tetragonal InTlTi6N2 (P4/mmm) by r²SCAN (remark: doubtful: two programs disagree under PBEsol) => extinction coefficient at 589 nm 2.807
hexagonal InNaPH (P63mc) by AM05 => calculated smallest direct gap 1.473 eV
coesite (SiO2) (C2/c), -0.8% uniaxial strain along [001] by DD-RSH-CAM (remark: doubtful: a label or description may not fit the structure that was computed) => calculated smallest direct gap 10.62 eV [experimental value: unstrained SiO2 (P42/mnm): optical gap 8.75 eV (single crystal, 290 K, optical absorption threshold)]
tetragonal GaZn2AgO4 (I-42m) by MS0 (remark: doubtful: it includes the strain energy of another functional's geometry) => formation energy -1.34 eV per atom
orthorhombic PdNiV (Pmmn) by PET-OMat-S (machine-learned potential) (remark: without LO-TO splitting) => highest zone-center phonon frequency 260 cm⁻¹
orthorhombic Tl6Co5Mn (Cmmm) by GGA-PBEsol => density of states within about 0.4 eV of the Fermi level 0.986 states/eV per atom, spin polarisation near the Fermi level -40.48 %, largest spin moment on one atom 3.565 μB
monoclinic Ni4La2Sb2CN (C2/m), +1.5% uniaxial strain along [010], other dimensions held by GGA-PBEsol => density of states within about 0.2 eV of the Fermi level 0.761 states/eV per atom, energy relative to the unstrained cell 2.113 meV/atom, uniaxial stress, positive in tension 2.707 GPa
tetragonal VBaO2H (P4/mmm) by HSE => density 5.924 g/cm³, mean distance to the nearest neighbour 2.135 Å, lattice constant a 3.988 Å, lattice constant c 3.900 Å, mean distance from the Ba site to its 12 nearest neighbours 2.799 Å
trigonal PtFe2Mn3 (P3m1) by r²SCAN (remark: not the ground state) => calculated band gap 0.00 eV
Bi4Ti3O12 (I4/mmm), at 7.5 GPa by r²SCAN => median energy of the optical transitions 6.264 eV
Mg2Sn2SiO8 (C2/m) by r²SCAN => mean distance from the Mg site to its 6 nearest neighbours 2.116 Å
Hf3ZrIn2C2 (P3m1) by BEEF-vdW => density of states within about 0.4 eV of the Fermi level 0.305 states/eV per atom
La2InTe (Imma) by GGA-PBEsol => volume 33.3 Å³ per atom
HfVIr6 (Fm-3m) by r²SCAN => volume 14.6 Å³ per atom
tetragonal PbSr2O4 (I4/mmm) by DFT-LDA => calculated band gap 1.37 eV [experimental value: PbSr2O4 (orthorhombic Pbam): band gap 1.75 eV (powder, 300 K, UV-Vis diffuse reflectance)]
KSbSe2 (P4/mbm) by HSE => calculated band gap 0.00 eV